Ni3Pt3Co4 (space group P3m1) was studied in r²SCAN, where its density of states within about 0.2 eV of the Fermi level equals 0.979 states/eV per atom, its spin polarisation near the Fermi level equals -68.74 % and its largest spin moment on one atom equals 2.140 μB. Within r²SCAN, CdRh3La2 (space group R-3m) is found to have a bulk modulus of 108 GPa. Within r²SCAN, KNa4I5 (space group Immm) is found to have a formation energy of -1.63 eV/atom. Within DD-RSH-CAM, C8O4Se2 (space group Pnnm) is found to have a calculated band gap of 3.33 eV. Al2Pt3Mg3 (space group Immm) was studied in GGA-PBEsol, where its density of states within about 0.2 eV of the Fermi level equals 0.281 states/eV per atom. BiAlB2O6 (space group C2) (+1.12% shear strain between [100] and [010]) was studied in SevenNet-l3i5 (machine-learned potential) (remark: doubtful: it relaxed to a cell whose proportions differ from the given one's by over 8%), where its energy relative to the unstrained cell equals 0.191 meV/atom and its shear stress equals 0.355 GPa. Within GGA-PBEsol, NiCo2Ru3WTi (space group I212121) is found to have a volume of 12.6 Å³/atom. Ag3IrSr4 (space group R-3m) was studied in PET-OMat-S (machine-learned potential), where its elastic constant C44 equals 16.19 GPa, its Poisson's ratio (Hill average) equals 0.297, its longitudinal speed of sound in a polycrystal equals 3.029 km/s, its transverse speed of sound in a polycrystal equals 1.629 km/s and its elastic Debye temperature equals 177.6 K. body-centered cubic W (-1.5% [110] uniaxial strain) was studied in LDA, where its volume equals 15.3 Å³/atom. Experiment gives unstrained W (Im-3m) a volume of 15.85 Å³/atom (diffraction). Pb2CGe (space group R3m) (-0.75% [0001] uniaxial strain) was studied in r²SCAN, where its mean transverse strain equals 0.204 %. Within GW (G0W0 from PBE), Se (space group C2221) (+0.5% [100] uniaxial strain) is found to have a calculated smallest direct gap of 1.946 eV. Experiment gives unstrained Se (P3221) a smallest direct gap of 1.95 eV (at an unstated temperature). Within r2SCAN+D3(BJ), HfTiSnS6 (space group Cm) is found to have a hole mass (harmonic mean over directions) of 0.916 m_e. Within MS0, MgZnGa (space group I4mm) (remark: doubtful: it relaxed to a cell whose proportions differ from the given one's by over 8%) is found to have a formation energy of -0.06 eV/atom. Within PET-OMAD-S+D3(BJ) (machine-learned potential), C4H10 (space group P21/c) is found to have a volume of 7.3 Å³/atom. Within HSE, Bi2PbS4 (space group R-3m) (-3% (0001) biaxial strain) is found to have a calculated band gap of 1.43 eV. Pd3Ag2 (space group P4/mmm) (-1% biaxial strain in the (001) plane) was studied in LDA, where its density of states within about 0.2 eV of the Fermi level equals 0.829 states/eV per atom. Within GGA-PBEsol, Ag3K3SbAs (space group R3m) (pressure: 1.5 GPa) is found to have a volume of 26.9 Å³/atom. Within HSE, Ag2Cs3I (space group P4/mmm) (+1.5% [100] uniaxial strain) is found to have a calculated band gap of 0.44 eV. Within r²SCAN, TaNa3F8 (space group C2/c) (pressure: 8 GPa) is found to have a volume of 10.8 Å³/atom. Experimentally, TaNa3F8 (C2/c) at ambient pressure has a volume of 12.42 Å³/atom (diffraction). Within LDA, ordered Sc0.125In0.75Ga0.125N (space group P3m1) is found to have a calculated band gap of 0.35 eV. LaMnO3 (space group C2/m) was studied in GGA-PBEsol (remark: not the ground state), where its volume equals 11.7 Å³/atom. In the lab, LaMnO3 (Pnma) shows a volume of 12.14 Å³/atom (diffraction). V4Ti3Nb2 (space group P-3m1) (+1% (0001) biaxial strain) was studied in r²SCAN, where its volume equals 15.7 Å³/atom. Bi3Au3Te5Se (space group Cm) was studied in HSE, where its mean electron effective mass equals 0.16 m_e. Within HSE03, Pb2Ag2La (space group I4/mmm) is found to have a density of states within about 0.2 eV of the Fermi level of 0.233 states/eV per atom. Within rVV10, CoPtBr6 (space group C2/m) (spins alternating (001) planes) is found to have a net magnetic moment of 0.00 μB/atom. Within HSE, FeRe5 (space group Cmmm) (at the lattice parameters of Mn5Fe) is found to have a density of states within about 0.2 eV of the Fermi level of 0.648 states/eV per atom. Within PET-OMat-S (machine-learned potential), Heusler TiPd2Al (space group Fm-3m) is found to have a formation energy of -0.75 eV/atom. PbSr3O4 (space group Pm-3m) was studied in TASK, where its hole mass (harmonic mean over directions) equals 0.210 m_e. Within DD-RSH-CAM, ZnSe (space group I4/m) is found to have a calculated band gap of 3.00 eV. Measurements on ZnSe (zincblende, F-43m) find a band gap of 2.7 eV (298 K). Within r²SCAN, Nb6Cr (space group C2/m) is found to have a density of states within about 0.2 eV of the Fermi level of 1.203 states/eV per atom. Within r2SCAN+D3(BJ), C22H16N2 (space group P21/c) (pressure: 0.5 GPa) is found to have a volume of 9.4 Å³/atom. Experimentally, C22H16N2 (P21/c) at ambient pressure has a volume of 10.29 Å³/atom (120 K, diffraction). Within PET-MAD-S 1.6 (machine-learned potential), Ru3WNbV (space group P4mm) (remark: without LO-TO splitting) is found to have a highest zone-center phonon frequency of 280 cm-1.